HSE06@PBE gives a 2D sheet of monoclinic BiSbSeTe$_2$ [C2/m, monoclinic] (2-layer stack) a theoretical smallest direct gap of 0.751 eV.

vdW-DF-cx predicts that a 2D sheet of α-germanium monosulfide (3-layer stack) has an ionization energy of 5.02 eV. Measurements on GeS (orthorhombic (GeS-type, Pnma)) find an ionisation energy of 5.7 eV (photoemission).

MACE-MPA-0 (machine-learned potential) gives a neutral Si-on-Sn antisite (next to 1 Ge and 3 Si) in trigonal SnGeSi [P3m1, trigonal] (vs. pure elements, 24 atoms/cell) a ΔE$_f$ of -0.08 eV.

PBE+D3(BJ) predicts that a 2D sheet of orthorhombic MoReS$_4$ [Pmma, orthorhombic] (1 monolayer) has a WF of 4.48 eV.

DFT-r2SCAN predicts that the (110) surface of tetragonal tantalum phosphide (TaP) [I4$_1$md, tetragonal] (8.2 Å thick film) (remark: doubtful: it includes the strain energy of another functional's geometry) has a γ$_{surf}$ of 2.39 J/m².

rev-vdW-DF2 gives a sheet of alpha-SnO [P4/nmm] (1 layer) an E$_{vac}$ − E$_{CBM}$ of 2.57 eV. In experiments on SnO (P4/nmm), the electron affinity is 3.8 eV (printed film about 4 nm thick, UPS).

DFT-PBEsol predicts that the (110) surface of tetragonal VNbO$_4$ [I4$_1$md, tetragonal] (4.7 Å thick film) has an ionization energy of 5.07 eV.

MACE-MPA-0 (machine-learned potential) gives monoclinic Zr$_3$GeSi$_2$N$_8$ [Pm, monoclinic] a max. Γ phonon freq. (computed cell) of 755.6 1/cm.

PET-OMat-S (machine-learned potential) gives the (11-20) surface of rhombohedral AgCrSeTe [R3m, rhombohedral] (6.5 Å thick film) a γ$_{surf}$ of 0.25 J/m².

DFT-PBEsol gives the (111) surface of fluorite-type CoSi2 [Fm-3m] (18.4 Å film) a γ$_{surf}$ of 1.74 J/m².

DFT-r2SCAN gives a neutral Te-on-S antisite in Zn4SSeTe2 [P-42m] (32-atom cell) a mean radial shift ⟨Δr⟩ of the defect's first neighbours (negative if inward) of 0.235 Å and a maximum host-atom displacement of 0.235 Å.

HSE06@PBE predicts that the (100) surface of t-zirconium oxide (10.7 Å thick film) has an E$_{vac}$ − E$_{CBM}$ of 1.45 eV. Experiment gives ZrO2 (phase not stated) an electron affinity of 2.5 eV.

rev-vdW-DF2 predicts that the (11-20) surface of trigonal AlBNP [P3m1, trigonal] (4.8 Å thick film) (remark: doubtful: it includes the strain energy of another functional's geometry) has a γ$_{surf}$ of 1.60 J/m².

PET-OMat-S (machine-learned potential) predicts that the (100) surface of YTiSi [P4/nmm] (8.1 Å film) has a γ$_{surf}$ of 1.49 J/m².

PET-MAD-S 1.6 (machine-learned potential) predicts that Hg2ZnSeTe2 [I-4m2] has a heat of formation of -0.35 eV per atom.

DFT-PBE gives the neutral O self-interstitial in monoclinic scandium(III) oxide (supercell of 30 atoms) a theoretical largest gap near E$_F$ of 3.576 eV and a theoretical energy gap between occupied and unoccupied states of 3.576 eV. Measurements on undoped Sc2O3 (Ia-3) find a band gap of 6.0 eV (approximate).

DFT-r2SCAN gives K substituting for Sr in Sr2HfRuO6 [I4/m] (1 in 6) a density of states N(E) averaged over approximately E$_F$ ± 0.4 eV of 0.185 states/eV per atom, a degree of spin polarisation around E$_F$ of -98.99 %, a cell spin magnetic moment of 7 μB and a largest local magnetic moment (spin contribution) of 1.271 μB.

DFT-PBE predicts that the (010) surface of HfZrO4 [P21/m] (3.6 Å film) (remark: doubtful: it includes the strain energy of another functional's geometry) has a γ$_{surf}$ of 0.86 J/m².

DFT-r2SCAN gives a 2D sheet of chromium trichloride (CrCl$_3$) (remark: doubtful: it includes the strain energy of another functional's geometry) a heat of formation of -1.51 eV per atom.

DFT (LDA) gives rhombohedral ordered GeTe$_{0.25}$Se$_{0.75}$ [R3m, rhombohedral] a volume per atom of 22.4 Å³ per atom.

DFT-PBEsol gives the neutral Pb self-interstitial in rhombohedral PbFe$_2$TiO$_6$ [R3, rhombohedral] (vs. pure elements, 40 atoms/cell) (remark: doubtful) a ΔE$_f$ of 3.23 eV.

PBE+D3(BJ) gives a 2D sheet of orthorhombic ordered W$_{0.5}$Mo$_{0.5}$Te$_2$ [Pmn2$_1$, orthorhombic] (3-layer stack) a mean nearest-neighbor separation of 2.740 Å, a thickness excluding van der Waals radii of 17.69 Å and an average layer spacing d$_{avg}$ of 6.771 Å.

DFT-PBEsol gives a substitutional N impurity at the O site (next to 3 Cd and 1 Sn) in monoclinic cadmium metastannate (CdSnO$_3$) [C2/m, monoclinic] (16.7% N doping) a unit-cell parameter a of 12.05 Å, a cell length b of 3.256 Å, a unit-cell edge length c of 7.295 Å, an average distance from the dopant site to its 4 nearest neighbors of 2.189 Å and a relative change in volume per atom of -0.052 %.

PBEsol+U gives orthorhombic Ti$_2$N$_2$O [Cmc2$_1$, orthorhombic] a theoretical largest gap near E$_F$ of 2.171 eV and a theoretical energy gap between occupied and unoccupied states of 2.171 eV.